DFT results

DFT-PBEsol gives zinc-blende ZrC a volume per atom of 16.0 Å³ per atom. Experiment gives ZrC (Fm-3m) a volume of 12.98 Å³/atom (298 K, diffraction).
DFT (LDA) predicts that Sc2CN (R-3m, #166) has a volume per atom of 11.5 Å³ per atom.
GFN1-xTB (tight binding) gives ordered WSe1.75S0.25 (Cm, #8) a volume per atom of 18.6 Å³ per atom.
DFT-PBEsol gives InCuNi2 (F-43m, #216) a volume per atom of 12.9 Å³ per atom.
DFT (LDA) predicts that Al4Ni (C2/m, #12) (at 15 GPa) has a volume per atom of 12.7 Å³ per atom.
rev-vdW-DF2 predicts that SnGeSe2 (Pmn21) (+1.2% biaxial strain in the (010) plane) has a volume per atom of 25.9 Å³ per atom.
DFT-PBE gives LiAg2 (P-62m) (-1.2% uniaxial strain along [1-100]) a volume per atom of 16.6 Å³ per atom.
PBE+D3 gives vacancy-ordered double perovskite SnRb2Br6 (Fm-3m, #225) a volume per atom of 35.5 Å³ per atom.
SCAN predicts that NbAlO4 (P-4m2, #115) has a volume per atom of 9.8 Å³ per atom.
DFT-r2SCAN gives CrNbW2N4 (P3m1, #156) (-1% (0001) biaxial strain) a volume per atom of 9.7 Å³ per atom.
DFT-PBE predicts that Cs2Au4CdS4 (Ibam) has a volume per atom of 29.1 Å³ per atom.
DFT-PBEsol gives SnMg2SiO6 (R3, #146) (uniaxial strain ε = -3% along [0001]) a volume per atom of 9.8 Å³ per atom.